DFT results

formula, symmetry, method, remark, result, expt.
KTl(CN)4, I41/a, r²SCAN, -, second-order elastic constant C16 1.1 GPa, -
orthorhombic NiPdGa intermetallic, "Pnma, orthorhombic", r²SCAN, -, second-order elastic constant C44 67.7 GPa; second-order elastic constant C55 33.8 GPa; second-order elastic constant C66 74.2 GPa, -
orthorhombic uranium iron silicide U3Fe2Si7, "Cmmm, orthorhombic", r²SCAN, -, second-order elastic constant C11 274 GPa; second-order elastic constant C12 74.7 GPa; second-order elastic constant C13 53.1 GPa; second-order elastic constant C22 256 GPa; second-order elastic constant C23 63.8 GPa; second-order elastic constant C33 242 GPa, -
orthorhombic NbAl intermetallic, "Cmmm, orthorhombic", r²SCAN, -, second-order elastic constant C11 187 GPa; second-order elastic constant C12 149 GPa; second-order elastic constant C13 127 GPa; second-order elastic constant C22 239 GPa; second-order elastic constant C23 85.3 GPa; second-order elastic constant C33 234 GPa, -
trigonal Ti6CN, "P-31c, trigonal", r²SCAN, -, second-order elastic constant C11 234 GPa; second-order elastic constant C12 143 GPa; second-order elastic constant C13 93.0 GPa; second-order elastic constant C33 302 GPa; second-order elastic constant C44 59.2 GPa; second-order elastic constant C15 -31.3 GPa, -
triclinic C14H18BrClN2, "P-1, triclinic", r2SCAN+rVV10, -, second-order elastic constant C45 1.5 GPa; second-order elastic constant C46 -1.7 GPa; second-order elastic constant C56 -2.1 GPa, -
beta-Sn, I41/amd, r²SCAN, -, second-order elastic constant C11 81.5 GPa; second-order elastic constant C12 48.6 GPa; second-order elastic constant C13 33.8 GPa; second-order elastic constant C33 91.9 GPa; second-order elastic constant C44 26.7 GPa; second-order elastic constant C66 30.8 GPa, "C11 = 73.5 GPa (β (bct)), C12 = 59.8 GPa, C13 = 44 GPa (single crystal, ultrasonic), C33 = 90.6 GPa (tetragonal, single crystal, 298 K), C44 = 22 GPa (tetragonal, single crystal, 298 K, adiabatic), C66 = 23.36 GPa (white tin, single crystal, 288 K)"
triclinic In2ZnSe3S, "P1, triclinic", r2SCAN+rVV10, -, second-order elastic constant C11 54.0 GPa; second-order elastic constant C12 33.9 GPa; second-order elastic constant C13 30.5 GPa; second-order elastic constant C22 54.7 GPa; second-order elastic constant C23 30.4 GPa; second-order elastic constant C33 56.1 GPa, -
triclinic Al2MnSeS3, "P1, triclinic", r²SCAN, -, second-order elastic constant C24 -3.4 GPa; second-order elastic constant C25 -1.2 GPa; second-order elastic constant C26 -0.5 GPa; second-order elastic constant C34 -2.3 GPa; second-order elastic constant C35 -2.8 GPa; second-order elastic constant C36 0.7 GPa, -
trigonal K3ScP2O8, "P-3, trigonal", r²SCAN, -, second-order elastic constant C11 160 GPa; second-order elastic constant C12 52.0 GPa; second-order elastic constant C13 39.6 GPa; second-order elastic constant C33 68.0 GPa; second-order elastic constant C44 23.8 GPa; second-order elastic constant C14 0.6 GPa, -
rhombohedral TaNTe, "R-3m, rhombohedral", r2SCAN+rVV10, -, second-order elastic constant C11 201 GPa; second-order elastic constant C12 95.9 GPa; second-order elastic constant C13 18.9 GPa; second-order elastic constant C33 55.1 GPa; second-order elastic constant C44 11.4 GPa; second-order elastic constant C14 1.6 GPa, -
triclinic Pd5Ag2Au2 intermetallic, "P-1, triclinic", r²SCAN, -, second-order elastic constant C24 14.9 GPa; second-order elastic constant C25 8.7 GPa; second-order elastic constant C26 -3.7 GPa; second-order elastic constant C34 -6.3 GPa; second-order elastic constant C35 -17.0 GPa; second-order elastic constant C36 -17.3 GPa, -
CuMgScTe3, P21/m, r2SCAN+rVV10, elastically unstable, second-order elastic constant C44 6.0 GPa; second-order elastic constant C55 23.5 GPa; second-order elastic constant C66 -6.1 GPa; second-order elastic constant C15 1.4 GPa; second-order elastic constant C25 -1.6 GPa; second-order elastic constant C35 -3.0 GPa, -
triclinic Zn3Ga3Al2 intermetallic, "P-1, triclinic", r²SCAN, -, second-order elastic constant C11 97.3 GPa; second-order elastic constant C12 57.5 GPa; second-order elastic constant C13 58.4 GPa; second-order elastic constant C22 108 GPa; second-order elastic constant C23 50.5 GPa; second-order elastic constant C33 116 GPa, -
orthorhombic scandium ruthenium boride ScRuB4, "Cmmm, orthorhombic", r²SCAN, -, second-order elastic constant C44 178 GPa; second-order elastic constant C55 161 GPa; second-order elastic constant C66 187 GPa, -
triclinic cobalt manganese oxide Co2MnO6, "P-1, triclinic", r2SCAN+U+rVV10, -, second-order elastic constant C44 83.5 GPa; second-order elastic constant C55 90.5 GPa; second-order elastic constant C66 49.3 GPa; second-order elastic constant C14 -29.5 GPa; second-order elastic constant C15 -3.8 GPa; second-order elastic constant C16 2.9 GPa, -